Simulation summary

Formula & Space group & Case & observed & Method & Remark & Result \\
\hline
GaZn$_{2}$AgO$_{4}$ & #40 & - & - & HSE06 & - & median energy of optical excitations 7.830 eV \\
C2HCl5 & Pnma & at 2 GPa & - & r2SCAN+D4 & - & calculated direct band gap 4.725 eV \\
Ba3HfSnO7 & I4mm & - & - & r2SCAN & - & heat of formation -3.11 eV atom⁻¹ \\
W$_{3}$Ba$_{6}$O$_{14}$ & #143 & - & - & r2SCAN & - & V/N 18.2 Å³/atom \\
RhCrV$_{2}$Ta$_{2}$ & #10 & - & - & PBEsol & - & V/N 14.4 Å³/atom \\
CoPt & Pnma & - & CoPt (P4/mmm): ordered moment = 1.7 μB (for Co, on a powder) & HSE06 & - & average DOS within approximately ±0.2 eV of the Fermi level 0.374 states/eV per atom; spin polarisation in the vicinity of the Fermi level -36.87 %; largest local magnetic moment (spin contribution) 2.440 Bohr magnetons \\
Sn$_{2}$Pb$_{4}$S$_{3}$Se$_{3}$ & #8 & - & - & optB88-vdW & - & heat of formation -0.63 eV atom⁻¹ \\
WFeSr$_{2}$Se$_{6}$ & #225 & - & - & AM05 & - & average DOS within approximately ±0.2 eV of the Fermi level 0.781 states/eV per atom; spin polarisation in the vicinity of the Fermi level -13.48 %; largest local magnetic moment (spin contribution) 3.176 Bohr magnetons \\
Mg2NiO4 & Imma & - & - & PET-OMAD-S (machine-learned potential) & without LO-TO splitting & highest optical phonon frequency at Γ 687 1/cm \\
KHI$_{2}$ & #166 & - & - & HISS & - & V/N 46.6 Å³/atom \\
BaKP & #216 & - & - & PBEsol & doubtful & ε(0) 10.7 \\
Ba$_{2}$P$_{2}$O$_{5}$ & #123 & fixed Ba$_{2}$V$_{2}$O$_{5}$ cell & - & r2SCAN-L & - & average DOS within approximately ±0.2 eV of the Fermi level 0.111 states/eV per atom \\
Pt$_{5}$Ta & #12 & - & - & EAM (force field) & - & V/N 15.5 Å³/atom \\
Au3I2ClBr6 & C2/m & - & - & SOGGA & - & V/N 29.6 Å³/atom \\
RuTi$_{6}$TeSe & #174 & fixed Zr$_{6}$RuTeSe cell & - & PBEsol & - & average DOS within approximately ±0.2 eV of the Fermi level 1.234 states/eV per atom \\
hafnium dioxide (HfO$_{2}$) & #60 & -0.75% uniaxial deformation along [001] & unstrained HfO2 (phase not stated): smallest direct gap = 5.9 eV & HSE06 & - & calculated direct band gap 6.450 eV; strain energy E$_{s}$ 0.572 meV atom⁻¹; longitudinal stress in uniaxial tension (+) or compression (−) -1.796 GPa \\
Zn$_{6}$Mg$_{2}$Sr & #71 & - & - & PBEsol & - & heat of formation -0.08 eV atom⁻¹ \\
Sr2HfIrO6 & C2/m & - & - & MACE-MPA-0 (machine-learned potential) & - & G$_{Hill}$ 57.28 GPa; VRH Young's modulus 153.1 GPa; Poisson's ratio (Hill) 0.337; longitudinal sound velocity v$_{l}$ (polycrystalline) 5.382 km/s; transverse acoustic velocity v$_{T}$ in polycrystalline form 2.672 km/s; Debye characteristic temperature from elastic data 376.9 K \\
Ru$_{5}$Ir & #65 & (001) plane strained biaxially by -3%, remaining dimensions unchanged & - & LDA & - & average DOS within approximately ±0.2 eV of the Fermi level 0.921 states/eV per atom \\
Ni$_{3}$Si$_{4}$ & #12 & - & - & r2SCAN & - & V/N 12.5 Å³/atom \\
CuZrSi & #194 & - & - & SevenNet-0 (machine-learned potential) & - & heat of formation -0.64 eV atom⁻¹ \\
Hf2Zr2Pt3Au & Pmm2 & - & - & HSE06 & doubtful: it includes the strain energy of another functional's geometry & energy relative to the I4mm ordering -12.09 meV atom⁻¹ \\
tin(IV) selenide (SnSe$_{2}$) & #166 & fixed ZrSe$_{2}$ cell & unstrained SnSe2 (phase not stated): band gap = 1.0 eV (single crystal, indirect) & HSE06+D3 & doubtful: two programs disagree under rev-vdW-DF2 & calculated band gap E$_{g}$ 1.12 eV \\
CoPdNi$_{6}$ & #123 & - & - & MACE-MPA-0 (machine-learned potential) & - & B$_{0}$ 205 GPa \\
Ta3W3Ru2 & Immm & - & - & HSE06 & - & heat of formation -0.05 eV atom⁻¹ \\
GaNaCs$_{2}$Br$_{6}$ & #225 & - & - & HSE06 & - & calculated direct band gap 2.718 eV \\
lead(IV) oxide (PbO$_{2}$) & #141 & under biaxial strain of +3% in the (100) plane & - & WC & - & average DOS within approximately ±0.2 eV of the Fermi level 0.741 states/eV per atom; strain energy E$_{s}$ 15.59 meV atom⁻¹; direction-averaged in-plane stress σ$_{ip}$ (positive for tension) 4.347 GPa \\
FeCo5Al2 & I4/mmm & - & - & MACE-MPA-0 (machine-learned potential) & - & B$_{0}$ 189 GPa \\
laitakarite (Bi$_{4}$Se$_{3}$) & #166 & -1.2% uniaxial deformation along [11$\bar{2}$0] & - & r2SCAN+D3(BJ) & - & average Poisson strain 0.478 % \\
Al$_{2}$GeO$_{2}$ & #139 & fixed Sc$_{2}$GeO$_{2}$ cell & - & BEEF-vdW & - & average DOS within approximately ±0.2 eV of the Fermi level 0.326 states/eV per atom \\
Zn$_{4}$SnSeTe$_{4}$ & #139 & - & - & PBEsol & - & V/N 23.3 Å³/atom \\
C28H12F4N4O2S2 & P-1 & at 2 GPa & C28H12F4N4O2S2 (P-1) at ambient pressure: volume = 11.58 Å³/atom (298 K, diffraction) & PET-MAD-S 1.6+D3(BJ) (machine-learned potential) & - & V/N 10.0 Å³/atom \\